Compound; Space group; System; Functional; Remark; Result; lab value
theta-Al2Cu; -; Zn-for-Al substitution, 1 out of 16; LDA; -; DOS near E_F (about ±0.4 eV) 0.360 states/eV per atom; -
HfIr3Rh3As4; Amm2; -; r2SCAN; doubtful: it includes the strain energy of another functional's geometry; formation energy from the elements -0.43 eV atom⁻¹; -
CsKRb2Zr2F12; P3m1; -; PBEsol; -; formation energy from the elements -3.42 eV atom⁻¹; -
oP10-CrB4; -; -; PBEsol; -; cell volume per atom 7.2 Å3/atom; CrB4 (Immm): volume = 7.45 Å³/atom (diffraction)
Li2ClBr; P4/mmm; (110) surface, 10.7 Å film; HSE06@PBE; -; electron affinity 1.32 eV; -
CaAlBSnO6; R3; -; PBE+D3(BJ); doubtful: it includes the strain energy of another functional's geometry; energy relative to the composition-weighted average of CaB2SnO6 and CaAl2SnO6 in their R-3 forms 147.2 meV atom⁻¹; -
VTaC2; R-3m; Ti substituting for Ta, 1 in 7; LDA; -; "unit-cell edge length a 3.018 Å; lattice constant c 14.64 Å; mean dopant–neighbour distance over the 6 closest atoms 2.145 Å; ΔV_atom/V_atom -0.823 %"; -
alpha-SnS; Pnma; (010) surface, 8.0 Å film; PBE+rVV10L; doubtful: it includes the strain energy of another functional's geometry; surface energy per unit area 0.51 J m⁻²; -
monoclinic Sr2ZnWO6 (010); -; thickness t = 8.5 Å; PBE; -; ionization energy 5.78 eV; -
ordered Zr0.5Ti0.5Re2; P63mc; -; AM05; -; DOS near E_F (about ±0.4 eV) 1.045 states/eV per atom; -
MoSTe; Cm; V substituting for Mo (site 1 of 3), 1 in 9; PBE+D3(BJ); -; "unit-cell edge length a 13.16 Å; lattice parameter b 3.341 Å; lattice constant c 9.859 Å; mean dopant–neighbour distance over the 6 closest atoms 2.606 Å; ΔV_atom/V_atom -1.240 %"; -
LiBC5 (010); Amm2; thickness t = 11.5 Å; RPBE; doubtful: it includes the strain energy of another functional's geometry; surface energy per unit area 2.99 J m⁻²; -
Hf2Ti2NbC5; Imm2; -; LDA; -; DOS near E_F (about ±0.4 eV) 0.226 states/eV per atom; -
CdO (001); Fm-3m; thickness t = 11.8 Å; AM05; doubtful: it includes the strain energy of another functional's geometry; surface energy per unit area 0.70 J m⁻²; CdO (Fm-3m): mean surface energy = 0.5 J/m² (rough surface enthalpy from heat of dissolution of powder, heat of solution calorimetry)
CdMg2ZnTe4; Pm; -; rev-vdW-DF2; -; theoretical E_g 1.45 eV; -
HfZr2Ti3N6; P1; neutral Zr vacancy (site 2 of 2), 36-atom supercell; PBEsol; -; DOS near E_F (about ±0.4 eV) 0.335 states/eV per atom; -
InGaNSb (11-20); P3m1; thickness t = 3.9 Å; PBEsol; -; electron affinity 3.59 eV; -
ordered Ta0.5Nb0.5Te4 (100); P422; thickness t = 19.4 Å; LDA; -; theoretical E_g 0.00 eV; -
TiTaC2 (11-20); R-3m; thickness t = 4.6 Å; PBEsol; -; E_vac − E_F 4.04 eV; -
MgSiAs2 (010); Pna21; thickness t = 12.6 Å; PBEsol; -; theoretical E_g 1.32 eV; bulk MgSiAs2 (I-42d): band gap = 1.83 eV
LaSi2TaO8; I-4m2; (100) surface, 10.3 Å film; HSE06@PBE; -; ionization energy 8.16 eV; -
SnSeS (110); Imma; thickness t = 8.1 Å; HSE06@PBE; -; ionization energy 6.42 eV; -
zircon-type YAsO4; I41/amd; -; PBEsol; -; cell volume per atom 13.1 Å3/atom; volume = 12.40 Å³/atom (diffraction)
Sc2Te3; R-3m; free-standing 2D crystal, 1L; PBE+D2; -; ionization energy 5.15 eV; -